We ran GGA-PBEsol on cubic perovskite PbCsCl3 and found that its unit-cell parameter a is 5.607 Å, its ρ_calc is 4.205 g cm⁻³, its mean NN distance is 3.036 Å and its mean Cl–neighbor distance (2 nearest neighbors) is 2.804 Å. When it is measured, a = 5.605 Å (perovskite, high-temperature form, above 47 C) and the density is 4.168 g/cm³ (cubic perovskite, 323 K, X-ray). We ran GGA-PBE on a C substitutional on N (CN) (site 1 of 4) in monoclinic GeSi2N4 in P2_1/m (6.25% C doping) and found that its unit-cell parameter a is 7.873 Å, its cell parameter along the b axis is 2.988 Å, its unit-cell parameter c is 7.914 Å, its average distance from the dopant site to its 3 nearest neighbors is 1.854 Å and its volume change per atom is 1.350 %. When W2NbS4Se2 in Cm is calculated with PBE+D3(BJ), the unit-cell parameter a is 12.27 Å, the cell parameter along the b axis is 3.256 Å, the unit-cell parameter c is 9.605 Å, the ρ_calc is 7.435 g cm⁻³, the mean NN distance is 2.443 Å and the lattice parameter β (conventional cell) is 119.6 °. We ran LDA on trigonal GeSi11 in P3m1 and found that its unit-cell parameter a is 3.818 Å and its unit-cell parameter c is 18.94 Å. When an ultrathin sheet of Sb2S3 is calculated with LDA, the unit-cell parameter a is 3.788 Å, the cell parameter along the b axis is 10.63 Å, the mean NN distance is 2.505 Å, the thickness excluding van der Waals radii is 4.936 Å and the mean S–neighbor distance (3 nearest neighbors) is 2.668 Å. We ran GGA-PBE on monoclinic Al3GaAs4 in Pm and found that its unit-cell parameter a is 7.024 Å, its cell parameter along the b axis is 4.059 Å, its unit-cell parameter c is 13.45 Å and its lattice parameter β (conventional cell) is 100.1 °. When Zn3SO2 in Cmc21 is calculated with GGA-PBE, the unit-cell parameter a is 10.44 Å, the cell parameter along the b axis is 5.970 Å, the unit-cell parameter c is 5.619 Å, the ρ_calc is 4.936 g cm⁻³, the mean NN distance is 2.071 Å and the separation of the closest pair of atoms is 2.017 Å. We ran r²SCAN+rVV10 on a Ga substitutional on Ge (GaGe) (site 1 of 2) in monoclinic SnGe2Sb2Te6 in Cm (site fraction 1/6) and found that its unit-cell parameter a is 7.337 Å, its cell parameter along the b axis is 4.230 Å, its unit-cell parameter c is 21.72 Å, its average distance from the dopant site to its 3 nearest neighbors is 2.865 Å and its volume change per atom is -0.536 %. When an Al substitutional on Ge (AlGe) in trigonal GeSi3C3Sn in P3m1 (site fraction 1/4) is calculated with GGA-PBEsol, the unit-cell parameter a is 3.333 Å, the unit-cell parameter c is 11.53 Å, the average distance from the dopant site to its 3 nearest neighbors is 2.311 Å and the volume change per atom is -0.380 %. When fcc Rh is calculated with GGA-PBEsol, the unit-cell parameter a is 3.791 Å, the ρ_calc is 12.54 g cm⁻³, the mean NN distance is 2.681 Å and the separation of the closest pair of atoms is 2.681 Å. When it is measured, a = 3.805 Å (fcc) and the density is 12.41 g/cm³ (at STP). When an Ag substitutional on Mg (AgMg) (6-fold site) in trigonal Mg3Sb2 (biaxial ε∥ = -1.5% on (0001), doping level 1/27) is calculated with GGA-PBEsol, the unit-cell parameter a is 4.484 Å, the unit-cell parameter c is 7.193 Å, the average distance from the dopant site to its 6 nearest neighbors is 3.025 Å and the volume change per atom is -0.480 %. When monoclinic HfO2 in P2_1/c is calculated with GGA-PBEsol, the unit-cell parameter a is 5.075 Å, the cell parameter along the b axis is 5.154 Å, the unit-cell parameter c is 5.249 Å, the ρ_calc is 10.33 g cm⁻³, the mean NN distance is 2.062 Å and the lattice parameter β (conventional cell) is 99.57 °. As measured, it has a = 5.116, b = 5.172, c = 5.295 Å (on the paper's own axes) and a density of 10.108 g/cm³ (monoclinic, baddeleyite type, 298 K, X-ray density).